Calculated properties

compound, space group, case, experimental value, method, remark, result
TiRuAl2, F-43m, -, -, GGA-PBEsol, -, m_e* 0.42 m0
CdPbF4, P4/mmm, -, -, GGA-PBEsol, -, mean atomic volume 14.9 Å3/atom
W2Al3, I4/mmm, -, -, r2SCAN meta-GGA, -, mean atomic volume 15.3 Å3/atom
Al4P3As, R3m, -, -, revPBE, doubtful: it includes the strain energy of another functional's geometry, formation energy per atom -0.59 eV atom⁻¹
ZnTe, F-43m, -2.4% biaxial strain in the (001) plane, "unstrained ZnTe (cubic, F-43m): band gap = 2.26 eV (300 K)", revPBE+D3(BJ), -, calculated VBM–CBM gap 1.44 eV
TlBiTeSe, C2/m, -, -, PET-OMAD-S (machine-learned potential), -, compression modulus 37 GPa
ZrGeC2, P3m1, -, -, GGA-PBEsol, -, compression modulus 151 GPa
fluorite-type AuIn2, -, -0.5% [001] uniaxial strain, -, GGA-PBEsol, -, basal-plane ρλ 11.19 10⁻¹⁶ Ω m²; ρ_0 × λ (∥ c) 11.04 10⁻¹⁶ Ω m²; E(ε) − E(0) 0.002 meV per atom; axial stress under uniaxial loading (tensile positive) -0.118 GPa
TiNbN, P3m1, -, -, GGA-PBEsol, -, D(E) averaged from about 0.2 eV below to about 0.2 eV above E_F 0.319 states/eV per atom; Fermi-surface average of v_F 2.863 10⁵ m/s; Hill shear modulus 111.9 GPa; Young's modulus (Voigt–Reuss–Hill average) 288.7 GPa; C11 419.7 GPa; C12 146.0 GPa
CuAu-ordered GaAlN2, P-4m2, -, -, HSE06@PBE, -, calculated lowest direct bandgap 4.176 eV
Pb2NH, R-3m, -, -, vdW-DF2, -, mean atomic volume 20.5 Å3/atom
NiAs-type SnCu, -, -, -, PBE+D3(BJ)+SOC, -, D(E) averaged from about 0.2 eV below to about 0.2 eV above E_F 0.313 states/eV per atom; Fermi-surface average of v_F 11.12 10⁵ m/s
SrAlSiH, P3m1, -, -, PET-OMAD-S (machine-learned potential), -, Hill shear modulus 40.44 GPa; Young's modulus (Voigt–Reuss–Hill average) 96.40 GPa; C11 137.6 GPa; C12 41.11 GPa; C13 24.46 GPa; C33 59.20 GPa
Mg3PbS4, Pm-3m, -, -, PET-OMAD-S (machine-learned potential), -, aggregate shear-wave velocity V_S 3.103 km/s; Debye temperature from elastic constants 378.0 K
ordered Ta0.5Nb0.5C, P-6m2, -, -, vdW-DF-C09, -, mean atomic volume 11.4 Å3/atom
Pt, Fm-3m, at 20 gigapascals, Pt (Fm-3m) at ambient pressure: plasma energy = 5.1 eV, r2SCAN meta-GGA, -, "D(E) averaged from about 0.2 eV below to about 0.2 eV above E_F 1.584 states/eV per atom; Fermi-surface average of v_F 4.789 10⁵ m/s; polarization-averaged intraband plasma energy 9.465 eV; bulk resistivity × MFP, directional mean 3.420 10⁻¹⁶ Ω m²"
WRuGe2, Fm-3m, -, -, r2SCAN meta-GGA, -, "C44 17.84 GPa; polarization-averaged intraband plasma energy 6.165 eV; bulk resistivity × MFP, directional mean 6.367 10⁻¹⁶ Ω m²; ν (Hill average) 0.427; speed of sound (longitudinal, polycrystalline) 4.629 km/s; aggregate shear-wave velocity V_S 1.647 km/s"
rock-salt YS, Fm-3m, -, volume = 20.65 Å³/atom (diffraction), rev-vdW-DF2, -, mean atomic volume 20.8 Å3/atom
B2 ZrRu, Pm-3m, -3% biaxial strain in the (001) plane, -, WC, without LO-TO splitting, highest phonon wavenumber at q = 0 (without LO–TO splitting) 205 1/cm
AlSb, F-43m, -, "smallest direct gap = 2.2 eV (zincblende, 300 K)", GLLB-SC, -, calculated lowest direct bandgap 2.693 eV
CdZnS2, P-4m2, "+2.4% biaxial strain in the (001) plane, other dimensions held", -, GGA-PBEsol, -, ⟨d_NN⟩ 2.419 Å; shortest Cd–neighbor distance in the first coordination shell 2.544 Å; distance from Cd to its farthest first-shell neighbor 2.544 Å
vacancy-ordered double perovskite Cs2TeI6, -, ε_biax = +0.8% in the (001) plane, -, SevenNet-l3i5 (machine-learned potential), -, E(ε) − E(0) 0.192 meV per atom; average in-plane stress (σ_xx + σ_yy)/2 (tensile > 0) 0.077 GPa
LiIrGa2, Fm-3m, -, volume = 13.53 Å³/atom (diffraction), PET-OMAD-S (machine-learned potential), -, mean atomic volume 13.6 Å3/atom
Ta2WCN2, P3m1, -, -, SevenNet-0 (machine-learned potential), -, compression modulus 252 GPa
ordered In0.5Ga0.5N, I-42d, -, -, PET-OMAD-S (machine-learned potential), -, Hill shear modulus 72.16 GPa; Young's modulus (Voigt–Reuss–Hill average) 187.0 GPa; C11 214.7 GPa; C12 123.4 GPa; C13 124.2 GPa; C33 201.2 GPa
W2CSi, P-6m2, -, -, GGA-PBEsol, -, formation energy per atom -0.06 eV atom⁻¹
MoP, P-6m2, +1.6% uniaxial strain along [0001], -, AM05, -, basal-plane ρλ 12.48 10⁻¹⁶ Ω m²; ρ_0 × λ (∥ c) 8.890 10⁻¹⁶ Ω m²; E(ε) − E(0) 4.481 meV per atom; axial stress under uniaxial loading (tensile positive) 6.390 GPa
tetragonal perovskite PbTiO3, -, ε_biax = -2% in the (001) plane, -, vdW-DF2, doubtful, m_e* 0.94 m0
ordered Sn0.5Si0.5O2, I-4, -, -, LAK, -, formation energy per atom -2.31 eV atom⁻¹
Ru2RhAg, P3m1, -, -, GGA-PBEsol, -, formation energy per atom 0.19 eV atom⁻¹
rock-salt NbC, Fm-3m, "uniaxial ε_[110] = +2.4%, ε_⊥ = 0", -, r2SCAN meta-GGA, -, lowest optical phonon frequency at Γ (imaginary shown as negative) 469.3 1/cm
antifluorite Na2O, -, -, -, GGA-PBEsol, -, "lowest optical phonon frequency at Γ (imaginary shown as negative) 238.3 1/cm; average high-frequency dielectric constant 3.238; κ_l,avg (300 K) 8.084 W/m·K; average lattice thermal conductivity of the isotopically pure crystal at room temperature 8.085 W/m·K; static refractive index n(0) averaged over directions 1.799; n_e − n_o 0.000"